DFT results

| Crystal | Space group | System | measured | Functional | Formation energy [eV/atom] |
|---|---|---|---|---|---|
| Pb2InO3Br | P2221, no. 17 | - | - | r²SCAN+rVV10 | -1.42 |
| MnRuBr5 | C2, no. 5 | - | - | r²SCAN+U+rVV10 | -0.71 |
| Na13Ca2U2P3 | R-3m, no. 166 | - | - | r2SCAN meta-GGA | -0.41 |
| TbLuS3 | Cmcm, no. 63 | - | - | r2SCAN meta-GGA | -2.37 |
| chromium(II) fluoride (CrF2) | I41/a, no. 88 | - | CrF2 (P21/c): formation enthalpy = -757 kJ/mol (298 K) | r²SCAN+U+rVV10 | -2.64 |
| calcium borohydride (Ca(BH4)2) | I-42d, no. 122 | - | - | HSE06 hybrid DFT | -0.36 |
| Ba2TaMoO6 | P4/mmm, no. 123 | - | - | HSE06 hybrid DFT | -2.80 |
| UPdAs2 | P4/nmm, no. 129 | - | - | r2SCAN meta-GGA | -0.81 |
| Ca2Fe3O8 | C2, no. 5 | - | - | r2SCAN meta-GGA | -2.06 |
| aluminum oxyhydroxide (AlO(OH)) | R3m, no. 160 | spin polarization neglected | Al2O3(H2O) (phase not stated): formation enthalpy = -471 kcal/mol, or -2.55 eV/atom (298 K) | DFT (PBE) | -2.27 |
| N2S3O2 | P21 | - | - | r²SCAN+D4 | -0.15 |
| Rh3HgPb2 | P6/mmm, no. 191 | - | - | r2SCAN meta-GGA | -0.07 |
| lanthanum manganite (LaMnO3) | C2/c, no. 15 | - | LaMnO3 (Pnma): formation enthalpy = -1425 kJ/mol (298.15 K, experimental standard enthalpy) | r²SCAN+U | -3.01 |
| NiV3S6 | P1, no. 1 | - | - | r2SCAN meta-GGA | -1.01 |
| KAu3S2 | R-3m, no. 166 | - | - | HSEsol | -0.43 |
| La2TeI2 | R-3m, no. 166 | - | - | rev-vdW-DF2 | -1.52 |
| bismuth orthosilicate (Bi4Si3O12) | P-43m, no. 215 | - | - | DFT (PBE) | -1.75 |
| monoclinic germanium phosphide | - | - | formation enthalpy = -21 kJ/mol, or -0.11 eV/atom (298.15 K) | r²SCAN+D4 | -0.02 |
| AgF4 | Cmc21, no. 36 | - | - | DFT (PBE) | -0.78 |
| Sc3CoC4 | Immm, no. 71 | - | - | DFT (PBE) | -0.46 |
| Li5VF8 | Cmmm, no. 65 | - | - | r²SCAN+U | -3.15 |
| barium ferrate (BaFeO4) | I41/amd, no. 141 | - | - | DFT (PBE) | -1.75 |
| HgBeCrF4 | P4/n, no. 85 | - | - | r2SCAN meta-GGA | -2.63 |
| Pm2Bi4O9 | C2/m | - | - | r2SCAN meta-GGA | -2.07 |